First-principles data

Compound; Space group; Case; Functional; Result; measured
rocksalt magnesium monoxide; -; -; G0W0 with the Bethe-Salpeter equation (from r²SCAN); "calculated optical energy gap from BSE on top of G0W0 7.73 eV; energy of the lowest-lying direct excitonic state at the G₀W₀+BSE level 7.73 eV; calculated binding energy of the exciton associated with the optical gap 0.46 eV"; band gap = 7.7 eV (direct, optical)
geikielite (MgTiO3); R-3; -; r²SCAN+rVV10; average volume per atom 10.2 Å3/atom; volume = 10.25 Å³/atom (diffraction)
BaNd2ZnO5; I4/mcm; (102) surface plane; r²SCAN+rVV10; γ_surf 1.34 J/m²; -
Ti3Ta; Fm-3m; -; DFT-r2SCAN; "mass per unit volume 7.73 g cm⁻³; formation energy with respect to competing phases 106 meV atom⁻¹; crystal binding energy relative to isolated atoms 5.37 eV atom⁻¹; D(E_F) 1.39 per eV per atom"; -
TiCdAl2; P4/mmm; -; DFT-r2SCAN; "modulus of rigidity (G) 72 GPa; elastic modulus (E) 176 GPa"; -
Cu5S4; P3m1; -; r²SCAN+rVV10; average volume per atom 16.2 Å3/atom; -
chalcopyrite cadmium silicon diarsenide; -; -; G0W0@r²SCAN; calculated G₀W₀ gap 1.58 eV; band gap = 1.6 eV
Ag2MgGeO4; Pc; -; DFT-r2SCAN; "mass per unit volume 5.66 g cm⁻³; formation energy with respect to competing phases 41 meV atom⁻¹; crystal binding energy relative to isolated atoms 4.30 eV atom⁻¹"; -
ErPdIn; P-62m; -; r²SCAN+rVV10; average volume per atom 20.9 Å3/atom; -
Nb2Te2S; P21/m; -; r²SCAN+rVV10; "modulus of rigidity (G) 23 GPa; elastic modulus (E) 57 GPa"; -
LiAl7Ti8N16; P-1; -; DFT-r2SCAN; total magnetic moment per atom 0.00 Bohr magnetons per atom; -
scheelite-type zirconium orthogermanate; -; -; DFT-r2SCAN; "position of the hole polaron level relative to the valence band edge 1.47 eV; self-trapped hole (STH) binding energy 0.47 eV; depth of the self-trapped hole level on O 1.47 eV"; -